Ti$_2$InN [P6$_3$/mmc, #194]
functional: PBEsol
atomic volume: 14.0 Å³/atom

CuNb$_2$BSe$_2$ [P3m1, #156]
functional: r2SCAN
atomic volume: 16.4 Å³/atom

PdPtS3 [P-1]
functional: r2SCAN+rVV10
atomic volume: 20.8 Å³/atom

PdS [P63/mmc]
functional: r2SCAN
atomic volume: 16.2 Å³/atom
expt.: PdS (P42/m): volume = 17.08 Å³/atom (diffraction)

barium selenite [R3c, #161]
functional: r2SCAN
atomic volume: 16.4 Å³/atom

GeNbCl5F3 [P-1]
functional: r2SCAN+rVV10
atomic volume: 23.9 Å³/atom

PrAs [Fm-3m]
functional: r2SCAN+rVV10
atomic volume: 27.9 Å³/atom
expt.: volume = 26.96 Å³/atom (diffraction)

Bi3Ir8Sb5Se6S2 [P1]
functional: r2SCAN
atomic volume: 20.2 Å³/atom